Simulation summary

GaAuHf (P$\bar{6}$m2), +3% (0001) biaxial strain / PBE / density of electronic states g(E) within roughly 0.2 eV on either side of the Fermi level 0.470 states/eV per atom / strain-induced change in total energy 25.98 meV atom⁻¹ / ⟨σ$_{∥}$⟩ (tension positive) 7.421 GPa
Zr$_{2}$HfCN$_{2}$ (P3m1) / r²SCAN / calculated band gap E$_{g}$ 0.00 eV
Mo$_{2}$SSe$_{2}$Te (P3m1), +1.5% (0001) biaxial strain / rev-vdW-DF2 / calculated direct band gap 0.595 eV
FeF2 (P42/mnm), on the lattice of CoF2 / PBEsol / calculated band gap E$_{g}$ 0.00 eV
V2SeS (P-6m2) / PBE (remark: not the ground state) / magnetic moment 0.99 μB/atom
InGaAsSb (P3m1) / PBE / unit-cell edge length a 4.371 Å / c-axis length 7.264 Å / ρ 5.267 g/cm^3 / average nearest-neighbor distance 2.656 Å / minimum distance from As to its nearest neighbors 2.623 Å / largest As–ligand distance in the first coordination shell 2.679 Å
indium(III) phosphide, -3% (001) biaxial strain / CHGNet 0.3.0 (machine-learned potential) / mean atomic volume 26.0 Å³/atom; vs experimental value: unstrained InP (F-43m): volume 25.27 Å³/atom (diffraction)
SbB$_{5}$N$_{6}$ (R32) / GFN1-xTB (tight binding) / mean atomic volume 10.2 Å³/atom
InMo$_{3}$Te$_{3}$ (P6$_{3}$/m) / AM05 / calculated band gap E$_{g}$ 0.00 eV; vs experimental value: band gap 0 eV (a metal, no gap)
BaSrTi2O6 (Amm2), +3% biaxial strain in the (001) plane / HSE06 / calculated band gap E$_{g}$ 3.41 eV; vs experimental value: Ba0.5Sr0.5TiO3 (alloy, Pm-3m): optical gap 3.2 eV (film, spin-coated at 8000 rpm on Si(100), annealed 850 C, reflectance Tauc plot)
GaIn$_{2}$As$_{3}$ (P3m1), ordered, space group P3m1, 17% unlike pairs / SCAN (remark: doubtful: it includes the strain energy of another functional's geometry) / energy relative to the P3m1 ordering with 33% unlike pairs -0.107 meV atom⁻¹
CdNiGe$_{8}$ (C222) / PBEsol / ρ 6.925 g/cm^3 / average nearest-neighbor distance 2.498 Å / unit-cell edge length a 5.972 Å / lattice constant b 10.04 Å / c-axis length 6.016 Å / mean first-shell distance at the Ge site 2.471 Å
NiCdAg$_{3}$Se$_{4}$ (P$\bar{4}$3m), uniaxial [001] strain of +0.5% / LDA / density of electronic states g(E) within roughly 0.2 eV on either side of the Fermi level 0.778 states/eV per atom / spin polarisation near the Fermi level -0.69 % / maximum spin magnetic moment on a single atom 0.587 Bohr magnetons
Fe5ZnO8 (F-43m) / PBE / density of electronic states g(E) within roughly 0.4 eV on either side of the Fermi level 0.510 states/eV per atom / spin polarisation near the Fermi level -41.32 % / maximum spin magnetic moment on a single atom 3.811 Bohr magnetons
NbRu2IrO8 (Cmm2), +2% uniaxial strain along [001] / LDA / density of electronic states g(E) within roughly 0.4 eV on either side of the Fermi level 0.472 states/eV per atom / strain-induced change in total energy 2.936 meV atom⁻¹ / uniaxial stress (+ tensile, − compressive) 5.091 GPa
VSnSe4 (P2/m), +2.4% uniaxial strain along [001] / PBE+D3(BJ) / magnetic moment 0.12 μB/atom
WLa$_{2}$O$_{6}$ (I$\bar{4}$2m) / PBEsol+U (remark: doubtful) / CBM effective mass 3.28 mₑ
titanium monosilicide (Cmmm), -4.5% (001) biaxial strain / optB88-vdW / mean atomic volume 14.0 Å³/atom
Ge2BiSb3Te8 (R3m) / LDA / mean atomic volume 29.9 Å³/atom
rock-salt BaO (Fm-3m) / PBEsol / mean atomic volume 21.0 Å³/atom
wurtzite zinc telluride (P6$_{3}$mc) / PBEsol / mean atomic volume 28.0 Å³/atom; vs experimental value: volume 27.59 Å³/atom (diffraction)
NdRh3C (Pm-3m), +1.5% biaxial strain in the (001) plane / PBEsol / ρ 10.48 g/cm^3 / average nearest-neighbor distance 2.259 Å / minimum distance from Nd to its nearest neighbors 2.951 Å / largest Nd–ligand distance in the first coordination shell 2.993 Å / strain perpendicular to the (001) plane -1.417 %
AlGa$_{3}$PAs$_{3}$ (Amm2) / HSE06@PBE / calculated direct band gap 1.435 eV
CaMgPI (R3m) / PBE+D3(BJ) / calculated direct band gap 2.369 eV
InCuAg (Cm) / PBEsol / calculated band gap E$_{g}$ 0.00 eV
Ge2C (P-3m1) / LDA / mean atomic volume 16.7 Å³/atom
Ta2Mo2Co11Ni (Amm2), -0.75% biaxial strain in the (001) plane / MACE-MPA-0 (machine-learned potential) / mean atomic volume 11.8 Å³/atom
TiCuMg$_{2}$ (P4/mmm), under an applied pressure of 16 GPa / PET-OMat-S (machine-learned potential) / mean atomic volume 14.7 Å³/atom
TiZrBa$_{2}$O$_{6}$ (Fm$\bar{3}$m) / GLLB-SC / CBM effective mass 0.78 mₑ
TeSnO$_{4}$ (Cmmm) / PBE0@PBE / calculated direct band gap 3.441 eV
MnSe (P63/mmc) / r²SCAN / lowest zone-center optical phonon frequency (negative if imaginary) 94.37 cm^-1
ordered Hf$_{0.75}$Zr$_{0.25}$O$_{2}$ (P$\bar{1}$) / PBEsol0 / calculated band gap E$_{g}$ 6.82 eV